{"formula": "Ni6Pt5Cu", "sg": "Immm", "xc": "r2SCAN meta-GGA", "ρ [g/cm^3]": 15}
{"formula": "Ca9In4H", "sg": "I4/m", "xc": "r2SCAN meta-GGA", "Ca–H nearest-neighbor distance [Å]": 2.60, "Ca–In nearest-neighbor distance [Å]": 3.18}
{"formula": "AgNbO3", "sg": "R3c", "xc": "r2SCAN meta-GGA", "calculated rate of change of the minimum vertical gap with the natural logarithm of volume [eV]": 6.69, "B [GPa]": 146}
{"formula": "Sr2IrIn3", "sg": "P63/mmc", "xc": "r2SCAN meta-GGA", "remark": "metallic, and in good metals electrons carry most of the heat", "bulk-to-shear modulus ratio": 1.62, "vl [km/s]": 3.78, "shear sound velocity [km/s]": 2.20, "average acoustic velocity [km/s]": 2.44, "Debye temperature (ΘD) [K]": 248, "minimum phonon thermal conductivity [W/m·K]": 0.53}
{"formula": "YbY2RhPd2Pb3", "sg": "Amm2", "xc": "r2SCAN meta-GGA", "Pb 6p projected DOS at the Fermi level (states/eV per Pb atom)": 0.36}
{"formula": "Cs2Mg3MoF12", "sg": "C2/m", "xc": "r2SCAN+U", "net spin moment [μ_B/atom]": 0.1}
{"formula": "FePt2Cu", "sg": "R-3m", "xc": "r2SCAN meta-GGA", "plasma energy ħω_p [eV]": 6.88, "rms band velocity at the Fermi level [×10⁵ m/s]": 6.66, "ρλ [×10⁻¹⁶ Ω m²]": 7.66, "ωp,min [eV]": 5.08, "highest plasma frequency ωp in any direction [eV]": 7.63, "product of resistivity and electron mean free path along the most favourable axis [×10⁻¹⁶ Ω m²]": 6.24}
{"formula": "Zr5Pb3P", "sg": "P63/mcm", "xc": "r2SCAN meta-GGA", "P 3p electron count per atom (filled states)": 3.6, "DOS-weighted average of E − EF over occupied P 3p states [eV]": -4.09}
{"formula": "LiZnN", "sg": "F-43m", "xc": "HSE06 hybrid DFT", "calculated direct gap Eg^dir [eV]": 1.90, "calculated electronic band gap Eg with SOC included [eV]": 1.89, "lab value": "band gap 1.91 eV (at an unstated temperature), band gap 1.98 eV (photoacoustic spectroscopy)"}
{"formula": "K2Y2TiS6", "sg": "C2/m", "xc": "r2SCAN+rVV10", "average volume per atom [Å3/atom]": 26}
{"formula": "LaY2PdPt2Sn3", "sg": "Amm2", "xc": "r2SCAN meta-GGA", "La 5d projected DOS at the Fermi level (states/eV per La atom)": 0.37, "La 4f projected DOS at the Fermi level (states/eV per La atom)": 0.040, "Y 4d projected DOS at the Fermi level (states/eV per Y atom)": 0.36, "Pd 4d projected DOS at the Fermi level (states/eV per Pd atom)": 0.14, "Pt 5d projected DOS at the Fermi level (states/eV per Pt atom)": 0.14, "Sn 5s projected DOS at the Fermi level (states/eV per Sn atom)": 0.037}
{"formula": "CrVO3", "sg": "C2", "xc": "HSE06 hybrid DFT", "highest Cr on-site moment magnitude within atom-centered spheres [Bohr magnetons]": 2.44, "highest V on-site moment magnitude within atom-centered spheres [Bohr magnetons]": 1.50}